Computed values

crystal & space group & functional & mean atomic volume [Å³/atom] & experiment \\
\hline
Mg2InPN4 & Pmn21, #31 & DFT (r2SCAN) & 12 & - \\
Na2PdSe2 (sodium palladium selenide) & Cmc21, #36 & DFT (r2SCAN) & 22 & - \\
Cs3Mg2Cl7 (cesium magnesium chloride) & I4/mmm, #139 & r2SCAN+rVV10 & 29 & volume 27.95 Å³/atom (diffraction) \\
double perovskite Ba2MnReO6 & - & DFT (r2SCAN) & 14 & - \\
Cd(OH)Cl & P63mc, #186 & r2SCAN+rVV10 & 15 & volume 14.87 Å³/atom (diffraction) \\
SmBi2O4Cl & P4/mmm, #123 & DFT (r2SCAN) & 17 & volume 16.90 Å³/atom (diffraction) \\
Sr4OBr6 & P63mc, #186 & r2SCAN+rVV10 & 29 & - \\
Ti3AlC4 (titanium aluminum carbide) & Pm-3m, #221 & DFT (r2SCAN) & 10 & - \\